Simulation summary

| compound | symmetry | system | experiment | method | result |
|---|---|---|---|---|---|
| CuVOTe | P4/nmm | +0.5% biaxial strain in the (001) plane | - | DFT (PBEsol) | a-axis lattice constant 3.607 Å; lattice parameter c 9.384 Å; mass density 7.021 g/cm3; average nearest-neighbour interatomic distance 2.312 Å; distance from tellurium to the closest atom in its first coordination shell 2.653 Å; longest Te–neighbour distance in the first coordination sphere 2.653 Å |
| rhombohedral antimony | R3̄m, No. 166 | (0001) biaxial strain, ε = +1% | unstrained Sb (R-3m): density = 6.691 g/cm³ (at STP); unstrained Sb (trigonal, R-3m): a = 4.307, c = 11.273 Å | DFT (PBEsol) | a-axis lattice constant 4.368 Å; lattice parameter c 10.92 Å; mass density 6.722 g/cm3; average nearest-neighbour interatomic distance 2.944 Å; distance from antimony to the closest atom in its first coordination shell 2.944 Å; longest Sb–neighbour distance in the first coordination sphere 3.295 Å |
| WMoS₂Se₂ | Cm, No. 8 | - | - | PBE+D3(BJ) | a-axis lattice constant 12.63 Å; unit-cell parameter b 3.222 Å; lattice parameter c 5.573 Å; mass density 7.448 g/cm3; average nearest-neighbour interatomic distance 2.442 Å; cell angle beta (conventional cell) 99.27 deg |
| TiMoN | I41md | - | - | DFT (PBEsol) | a-axis lattice constant 4.190 Å; lattice parameter c 8.081 Å; mass density 7.388 g/cm3; average nearest-neighbour interatomic distance 2.039 Å; distance from nitrogen to the closest atom in its first coordination shell 2.030 Å; longest N–neighbour distance in the first coordination sphere 2.095 Å |
| NbTaSe₂Te₂ | P6̄m2, No. 187 | at 3 gigapascals | - | PBE+D3(BJ) | a-axis lattice constant 3.438 Å; lattice parameter c 12.90 Å; mass density 8.638 g/cm3; average nearest-neighbour interatomic distance 2.678 Å; ⟨d_NN⟩ (Ta site, 6-fold coordination) 2.591 Å |
| Pt₂GeSi | Pmc2₁, No. 26 | (001) biaxial strain, ε = +3% | - | r2SCAN meta-GGA | a-axis lattice constant 3.771 Å; unit-cell parameter b 6.233 Å; lattice parameter c 5.543 Å; mass density 12.51 g/cm3; average nearest-neighbour interatomic distance 2.436 Å; distance from platinum to the closest atom in its first coordination shell 2.377 Å |
| Nb7Co6 | R-3m | +0.75% biaxial strain in the (0001) plane | - | DFT (PBE) | a-axis lattice constant 5.010 Å; lattice parameter c 25.92 Å; mass density 8.876 g/cm3; average nearest-neighbour interatomic distance 2.547 Å; distance from cobalt to the closest atom in its first coordination shell 2.441 Å; longest Co–neighbour distance in the first coordination sphere 3.024 Å |
| Sc₂Ta₂Al₃GaSi₄ | C2, No. 5 | (001) biaxial strain, ε = -3% | - | DFT (PBE) | a-axis lattice constant 8.835 Å; unit-cell parameter b 8.362 Å; lattice parameter c 5.171 Å; mass density 6.214 g/cm3; average nearest-neighbour interatomic distance 2.628 Å; distance from gallium to the closest atom in its first coordination shell 2.641 Å |
| Cs₃As (cesium arsenide) | Fm3̄m, No. 225 | at 2 gigapascals | - | DFT-LDA | a-axis lattice constant 8.223 Å; mass density 5.659 g/cm3; average nearest-neighbour interatomic distance 3.561 Å; ⟨d_NN⟩ (As site, 8-fold coordination) 3.561 Å |
| La₂AlGaO₆ | R3̄, No. 148 | at 10 gigapascals | - | DFT (PBE) | a-axis lattice constant 5.411 Å; lattice parameter c 13.10 Å; mass density 7.060 g/cm3; average nearest-neighbour interatomic distance 2.003 Å; distance from gallium to the closest atom in its first coordination shell 1.964 Å; longest Ga–neighbour distance in the first coordination sphere 1.964 Å |
| PdAuSn₈ | C222, No. 21 | (010) biaxial strain, ε = +1.6% | - | DFT (PBEsol) | a-axis lattice constant 6.558 Å; unit-cell parameter b 11.32 Å; lattice parameter c 6.591 Å; mass density 8.502 g/cm3; average nearest-neighbour interatomic distance 2.806 Å; distance from tin to the closest atom in its first coordination shell 2.791 Å |
| CdZnO₂ | P3m1, No. 156 | (0001) biaxial strain, ε = -1% | - | r2SCAN meta-GGA | a-axis lattice constant 3.361 Å; lattice parameter c 22.76 Å; mass density 6.258 g/cm3; average nearest-neighbour interatomic distance 2.039 Å; distance from oxygen to the closest atom in its first coordination shell 1.938 Å; longest O–neighbour distance in the first coordination sphere 2.207 Å |
| antiperovskite Cr₃GaN | Pm3̄m, No. 221 | - | a = 3.876 Å (perovskite) | DFT (PBEsol) | a-axis lattice constant 3.777 Å; mass density 7.386 g/cm3; average nearest-neighbour interatomic distance 2.045 Å |
| In3AlGa2N6 | P31m | - | - | DFT (PBEsol) | a-axis lattice constant 5.781 Å; lattice parameter c 5.481 Å; mass density 6.227 g/cm3; average nearest-neighbour interatomic distance 1.969 Å; distance from gallium to the closest atom in its first coordination shell 1.924 Å; longest Ga–neighbour distance in the first coordination sphere 2.032 Å |
| Zr₃Ag | Pm3̄m, No. 221 | - | - | DFT (PBEsol) | a-axis lattice constant 4.344 Å; mass density 7.728 g/cm3; average nearest-neighbour interatomic distance 3.072 Å; distance from silver to the closest atom in its first coordination shell 3.072 Å; longest Ag–neighbour distance in the first coordination sphere 3.072 Å |
| Sn₂Si₃C₄Ge | R3m, No. 160 | - | - | rev-vdW-DF2 | a-axis lattice constant 3.186 Å; lattice parameter c 50.61 Å; mass density 4.952 g/cm3; average nearest-neighbour interatomic distance 2.024 Å; distance from tin to the closest atom in its first coordination shell 2.079 Å; longest Sn–neighbour distance in the first coordination sphere 2.275 Å |
| Cd3HgTe4 | Cm | - | - | DFT (PBEsol) | a-axis lattice constant 16.97 Å; unit-cell parameter b 4.585 Å; lattice parameter c 7.914 Å; mass density 6.391 g/cm3; average nearest-neighbour interatomic distance 2.803 Å; cell angle beta (conventional cell) 117.8 deg |
| BaAg₂TiSe₄ | I222, No. 23 | (010) biaxial strain, ε = -1% | - | DFT (PBEsol) | a-axis lattice constant 6.548 Å; unit-cell parameter b 7.585 Å; lattice parameter c 8.303 Å; mass density 5.773 g/cm3; average nearest-neighbour interatomic distance 2.551 Å; distance from selenium to the closest atom in its first coordination shell 2.398 Å |
| zinc-blende SiGe | - | - | - | DFT (PBEsol) | a-axis lattice constant 5.539 Å; mass density 3.937 g/cm3; average nearest-neighbour interatomic distance 2.398 Å; distance from silicon to the closest atom in its first coordination shell 2.398 Å; longest Si–neighbour distance in the first coordination sphere 2.398 Å |
| WHfTe₄ | P3m1, No. 156 | at 6 gigapascals | - | rev-vdW-DF2 | a-axis lattice constant 3.622 Å; lattice parameter c 12.99 Å; mass density 9.817 g/cm3; average nearest-neighbour interatomic distance 2.775 Å; distance from tellurium to the closest atom in its first coordination shell 2.738 Å; longest Te–neighbour distance in the first coordination sphere 2.819 Å |
| CoNiGeSi | P2₁, No. 4 | (001) biaxial strain, ε = +2% | - | DFT (PBE) | a-axis lattice constant 4.671 Å; unit-cell parameter b 4.650 Å; lattice parameter c 4.498 Å; mass density 7.423 g/cm3; average nearest-neighbour interatomic distance 2.378 Å; distance from germanium to the closest atom in its first coordination shell 2.388 Å |
| CsFe₂SiAs | I4mm, No. 107 | (001) biaxial strain, ε = +1.5% | - | DFT (PBEsol) | a-axis lattice constant 3.723 Å; lattice parameter c 15.19 Å; mass density 5.482 g/cm3; average nearest-neighbour interatomic distance 2.540 Å; distance from cesium to the closest atom in its first coordination shell 3.567 Å; longest Cs–neighbour distance in the first coordination sphere 3.723 Å |
| KNbF3 | Pm-3m | at 12 GPa | - | DFT (PBE) | a-axis lattice constant 4.147 Å; mass density 4.400 g/cm3; average nearest-neighbour interatomic distance 2.245 Å; ⟨d_NN⟩ (K site, 12-fold coordination) 2.932 Å |
| LiNbO₃ (lithium niobate) | R3̄c, No. 167 | at 12 gigapascals | LiNbO3 (R-3c) at ambient pressure: a = 5.138, c = 13.499 Å (diffraction); LiNbO3 (trigonal 3m, R3c) at ambient pressure: density = 4.64 g/cm³ (single crystal) | DFT (PBEsol) | a-axis lattice constant 5.072 Å; lattice parameter c 13.33 Å; mass density 4.958 g/cm3; average nearest-neighbour interatomic distance 1.887 Å; shortest distance between niobium and a neighbouring atom 1.955 Å |